Calculated properties

1. monoclinic tungsten diarsenide (C2/m), -1.2% equibiaxial strain in (100): DFT (LDA) density of states within about 0.2 eV of the Fermi level 0.388 states/eV per atom, energy relative to the unstrained cell 4.755 meV/atom, mean in-plane stress, positive in tension -3.868 GPa
2. orthorhombic tin dibromide (Pnma), +3% uniaxial deformation along [001], cell otherwise fixed: hybrid DFT (HSE06) computed band gap 3.18 eV; vs measured: unstrained SnBr2 (Pnma): band gap 3.5 eV (single crystal, 300 K, optical absorption)